Task: estimate the HSEsol result for a 2D slab of MnPt2Se6 [C2/m] (1 layer).
Answer: largest spin moment on one atom 3.676 μB

Q: What does PBEsol give for Be substituting for Si in SiO2 [P6322] (1 in 12) (remark: doubtful: the cell's symmetry or starting geometry may have kept it from a lower structure)?
A: The largest spin moment on one atom is 0.351 μB.

Task: estimate the DD-RSH-CAM result for Cr_{Mg} (site 1 of 2) in magnesium orthovanadate [Cmce] (1 in 6) (remark: doubtful: differences from other cells or methods may come from unequal k-meshes, smearings or other settings).
Answer: largest spin moment on one atom 2.793 μB

Task: estimate the PBEsol result for Ge substituting for B in Mg3BN3 [P4/mmm] (1 in 8).
Answer: largest spin moment on one atom 0.132 μB

Task: estimate the WC result for a (001)-oriented VNbO4 surface [I4_1/a] (12.6 Å film).
Answer: largest spin moment on one atom 1.801 μB

Q: What does HISS give for TaV3Te8 [P-6m2] (remark: doubtful: the cells may be in different spin or electronic states, so their differences needn't come from the stated change)?
A: The largest spin moment on one atom is 1.617 μB.

Task: estimate the r2SCAN result for Mo_{Ta} in CaTaNO2 [I4/mcm] (1 in 8) (remark: doubtful).
Answer: largest spin moment on one atom 0.627 μB

Q: What does PBEsol+SOC give for Sr2PrSbO6 [P21/c] (remark: doubtful)?
A: The largest spin moment on one atom is 1.781 μB and the largest orbital moment on one atom, in size is 1.313 μB.

Q: What does PBEsol give for the (010) surface of Sc2V2O7 [C2/m] (4.4 Å film)?
A: The largest spin moment on one atom is 0.723 μB.

Q: What does HSE12s give for a (100)-oriented CoAl2TeO8 surface [Cmmm] (9.2 Å film)?
A: The largest spin moment on one atom is 2.597 μB.

Task: estimate the mBEEF result for a 2D slab of VPt4S3Se7 [Cm] (2 layers).
Answer: largest spin moment on one atom 1.587 μB

Q: What does PBEsol0 give for Sb_{Te} (4-fold site) in K2Te5 [C2/m] (1 in 20)?
A: The largest spin moment on one atom is 0.082 μB.

Task: estimate the HSE06+D3(BJ) result for VSn2TaTe2Se6 [Pm].
Answer: largest spin moment on one atom 1.866 μB

Task: estimate the r2SCAN result for Ca3CoMnO6 [R-3c].
Answer: largest spin moment on one atom 2.721 μB

Task: estimate the vdW-DF2 result for cryolite-type sodium hexafluoroferrate.
Answer: largest spin moment on one atom 4.140 μB

Task: estimate the LDA result for P substituting for N (next to 1 S and 1 V) in VS2N3Cl2 [P-1] (16.7% P) (remark: doubtful: differences from other cells or methods may come from unequal k-meshes, smearings or other settings).
Answer: largest spin moment on one atom 0.795 μB

Q: What does MS1 give for SrB2MnO6 [R-3]?
A: The largest spin moment on one atom is 2.758 μB.

Q: What does PBEsol give for a (110)-oriented iron(II) fluoride surface [C2/m] (3.7 Å film) (remark: not the ground state)?
A: The largest spin moment on one atom is 3.625 μB.

Q: What does LDA give for RbNiInCl6 [P312]?
A: The largest spin moment on one atom is 1.407 μB.

Task: estimate the r²SCAN+D3(BJ)-ATM result for Mo_{Nb} in KNaLaNbO5 [P4/nmm] (1 in 4) (remark: doubtful: differences from other cells or methods may come from unequal k-meshes, smearings or other settings).
Answer: largest spin moment on one atom 0.514 μB

Task: estimate the DD-RSH-CAM result for CaNi2F6 [C2/m].
Answer: largest spin moment on one atom 1.864 μB and median energy of the optical transitions 24.41 eV

Task: estimate the r²SCAN+rVV10 result for Ca5CoO6 [C2/m].
Answer: largest spin moment on one atom 2.668 μB

Task: estimate the HSE06 result for a neutral Rh-on-Fe antisite in Fe2RhPd [P4/mmm] (32-atom cell).
Answer: largest spin moment on one atom 3.771 μB

Task: estimate the PBEsol result for Fe5Si3 [P6_3/mcm].
Answer: largest spin moment on one atom 1.695 μB
In the lab, Fe5Si3 (P63/mcm) shows an ordered moment of 1.55 μB (D8_8 (Mn5Si3 type), for Fe, 0 K, 6g site).

Task: estimate the AM05+U result for trirutile nickel tantalate.
Answer: largest spin moment on one atom 1.789 μB
When it is measured, the ordered moment is 1.6 μB (for Ni, 1.5 K, neutron powder diffraction).

Q: What does HSE06 give for a (110)-oriented xenotime holmium phosphate surface (4.9 Å film)?
A: The largest spin moment on one atom is 3.947 μB.

Task: estimate the PBEsol result for K2NaCrF6 [Fm-3m].
Answer: largest spin moment on one atom 2.487 μB

Task: estimate the PBEsol result for Ni_{Pd} in LaPd2F8 [C2/m] (1 in 6).
Answer: largest spin moment on one atom 1.740 μB

Q: What does PBEsol+SOC give for Gadox (gadolinium oxysulfide)?
A: The largest spin moment on one atom is 6.736 μB and the largest orbital moment on one atom, in size is 0.018 μB.
In experiments on Gd2O2S (P-3m1), the ordered moment is 6.78 μB (powder, for Gd, 1.8 K, magnetisation plateau above 12 T).

Task: estimate the r2SCAN result for Mn3Pt12Ga [P4/mmm].
Answer: largest spin moment on one atom 4.136 μB

Q: What does r²SCAN+rVV10 give for the (010) surface of Ag2Cr2SiS6 [C2/m] (10.2 Å film) (remark: not the ground state)?
A: The largest spin moment on one atom is 2.855 μB.

Task: estimate the PBEsol result for RbFeS2 [Immm].
Answer: largest spin moment on one atom 2.442 μB
In experiments on RbFeS2 (C2/c), the ordered moment is 1.83 μB (for Fe, moment slightly tilted from chain axis).